DFT results

When trigonal AuPbBi in P3m1, #156 is calculated with r2SCAN meta-GGA, the heat of formation is 0.0 eV per atom.

When rhombohedral InTlBr6 in R-3, #148 is calculated with SevenNet-0 (machine-learned potential), the heat of formation is -0.7 eV per atom.

We ran TM on orthorhombic Ru3PtNi2 in Pmma, #51 (remark: doubtful: it includes the strain energy of another functional's geometry) and found that its heat of formation is 0.2 eV per atom.

We ran rMS-RPBEl on Hf3Co8Cu in R3m (remark: doubtful: it includes the strain energy of another functional's geometry) and found that its heat of formation is -0.3 eV per atom.

When InFeTa2O8 in Cm is calculated with GGA-PBEsol, the heat of formation is -2.3 eV per atom.

When orthorhombic Hf3Zr2TiAg6 in Cmm2, #35 is calculated with r2SCAN meta-GGA, the heat of formation is -0.1 eV per atom.

When cubic PtCo2 in Fd-3m, #227 is calculated with MACE-MPA-0 (machine-learned potential), the heat of formation is 0.0 eV per atom.

When tetragonal Mg3BeN2O in P4/mmm, #123 is calculated with HSE06 hybrid DFT, the heat of formation is -1.3 eV per atom.

When tetragonal Cu3Ge in I4/mmm, #139 is calculated with vdW-DF-cx (remark: doubtful: it includes the strain energy of another functional's geometry), the heat of formation is 0.0 eV per atom.

When monoclinic LaZnGe2 in P2_1/m, #11 is calculated with optB88-vdW (remark: doubtful: it includes the strain energy of another functional's geometry), the heat of formation is -0.5 eV per atom.

When Ta6FeBi2 in P-62m is calculated with HSE06 hybrid DFT, the heat of formation is 0.3 eV per atom.

When hexagonal CaHOBr in P6_3mc, #186 is calculated with HSE06 hybrid DFT (remark: doubtful: it includes the strain energy of another functional's geometry), the heat of formation is -2.1 eV per atom.

We ran r2SCAN meta-GGA on V3Re4Si in Pmmm and found that its heat of formation is -0.4 eV per atom.

When Pd2Ga in C2/m is calculated with optB86b-vdW (remark: doubtful: it includes the strain energy of another functional's geometry), the heat of formation is -0.6 eV per atom. In the lab, Pd2Ga (Pnma) shows a formation enthalpy of -193 kJ/mol, or -0.667 eV per atom (give or take 0.021, by high-temperature direct synthesis calorimetry).

We ran PET-MAD-S 1.6+D3(BJ) (machine-learned potential) on monoclinic C5H5FIN in P2_1/m, #11 (remark: doubtful: it relaxed to a cell whose proportions differ from the given one's by over 8%) and found that its heat of formation is -0.3 eV per atom.

When tetragonal ordered CeCoSn0.5Ge0.5H in P4mm, #99 is calculated with SevenNet-l3i5 (machine-learned potential), the heat of formation is -0.5 eV per atom.

When tetragonal V3Co2Pt in P4/mmm, #123 is calculated with r2SCAN meta-GGA, the heat of formation is -0.2 eV per atom.

When TiWCoAl6 in P2 is calculated with vdW-DF2 (remark: doubtful: it includes the strain energy of another functional's geometry), the heat of formation is -0.2 eV per atom.

We ran OFR2 on rhombohedral SrCa2Ni9 in R-3m, #166 (remark: doubtful: it includes the strain energy of another functional's geometry) and found that its heat of formation is -0.1 eV per atom.

When Co3Ni2 in P4/mmm is calculated with HSE06 hybrid DFT (remark: doubtful: it includes the strain energy of another functional's geometry), the heat of formation is -0.1 eV per atom.

We ran SevenNet-l3i5 (machine-learned potential) on tetragonal ordered Zn0.2Hg0.8S0.4Se0.6 in I-4m2, #119 and found that its heat of formation is -0.3 eV per atom.

We ran r2SCAN meta-GGA on tetragonal Ca4GeTeSe4 in I4/m, #87 and found that its heat of formation is -1.8 eV per atom.

We ran PET-MAD-S 1.6 (machine-learned potential) on Ta7NbC4 in Pm and found that its heat of formation is -0.7 eV per atom.

We ran r2SCAN meta-GGA on trigonal LiGeBiS3 in P3m1, #156 and found that its heat of formation is -0.6 eV per atom.